Simulation summary

Fe3SbO6 (space group P1) was studied in r2SCAN+U, where its D_calc equals 5.77 g/cm³ and its energy above the lowest-energy combination of other phases equals 31 meV atom⁻¹. rutile PbO₂ was studied in DFT-r2SCAN, where its D_calc equals 9.39 g/cm³, its energy above the lowest-energy combination of other phases equals -45 meV atom⁻¹, its cohesive energy equals 3.80 eV per atom and its density of states at the Fermi level equals 0.04 per eV per atom. Experimentally, PbO2 (P42/mnm) has a density of 9.63 g/cm³ (plattnerite, calculated from unit cell) and a cohesive energy of 232.3 kcal/mol (rutile). Within DFT-r2SCAN, AuTlCl₆ (space group F-43m) is found to have a bulk modulus B of 12 GPa. Within DFT-r2SCAN, MnH₂ (space group P4₁2₁2) is found to have a maximum altermagnetic spin splitting of 0.08 eV, an avg. altermagnetic splitting ΔE_avg of 0.008 eV and an altermagnetic (AM) stabilisation energy ΔE = min(E_non-AM) − min(EAM) of 29.7 meV per magnetic atom. Within DFT-r2SCAN, MnSe (space group P6422) is found to have a volume per atom of 22.4 Å^3/atom. When MnSe (P63mc) is measured, the volume is 24.70 Å³/atom (diffraction). Be₅Pd₄Co (space group P4/mmm) was studied in DFT-r2SCAN, where its D_calc equals 8.33 g/cm³, its energy above the lowest-energy combination of other phases equals 2 meV atom⁻¹, its cohesive energy equals 4.52 eV per atom and its density of states at the Fermi level equals 0.19 per eV per atom. Within BEEF-vdW against the same mixture, Ra(N3)2 (space group C2/m) (compare: mixture) is found to have a formation energy from competing phases (BEEF-vdW) of 96 meV atom⁻¹. Mg₂YF₇ (space group P-31m) was studied in DFT-HSE06, where its calculated band gap equals 8.33 eV.